Calculated properties

Q: What does r2SCAN meta-GGA give for Fe5NiGa6 (Cmmm)?
A: The volume per atom is 12.8 Å3/atom.

Task: estimate the r2SCAN+rVV10 result for RbCo4Sb12 (Im-3).
Answer: volume per atom 22.4 Å3/atom

Task: estimate the r2SCAN+U result for TiTaSbO6 (Cc).
Answer: volume per atom 12.3 Å3/atom

Q: What does r2SCAN meta-GGA give for CoGe53 (F-43m)?
A: The volume per atom is 22.7 Å3/atom.

Task: estimate the r2SCANh result for YSc24In7S48 (R3).
Answer: volume per atom 21.5 Å3/atom

Task: estimate the r2SCAN+rVV10 result for NiIn3 (Pnma).
Answer: volume per atom 19.6 Å3/atom

Task: estimate the r2SCAN meta-GGA result for Ca2Pt7InP3 (I-4m2).
Answer: volume per atom 17.2 Å3/atom

Q: What does r2SCAN+rVV10 give for Th4SiS3 (I4/mmm)?
A: The volume per atom is 24.3 Å3/atom.

Task: estimate the r2SCAN+rVV10 result for Ge5Te6 (R-3m).
Answer: volume per atom 27.1 Å3/atom

Q: What does r2SCAN+rVV10 give for BaIn (P6_3/mmc)?
A: The volume per atom is 47.3 Å3/atom.

Q: What does r2SCAN meta-GGA give for ScGaO3 (Pnma)?
A: The volume per atom is 10.0 Å3/atom.

Task: estimate the r2SCAN meta-GGA result for Rh2Cu3 (R-3m).
Answer: volume per atom 12.6 Å3/atom

Q: What does r2SCAN meta-GGA give for ZrTi3In2N2 (P3m1)?
A: The volume per atom is 15.1 Å3/atom.

Task: estimate the HSE06 hybrid DFT result for Ca6N3HI2 (P-3m1).
Answer: volume per atom 20.5 Å3/atom

Q: What does r2SCAN meta-GGA give for Th5C4 (R-3m)?
A: The volume per atom is 21.5 Å3/atom.

As measured, Ca4Al6O13 (I-43m) has a volume of 15.12 Å³/atom (diffraction).
Task: estimate the r2SCAN meta-GGA result for sodalite-type tetracalcium trialuminate.
Answer: volume per atom 14.8 Å3/atom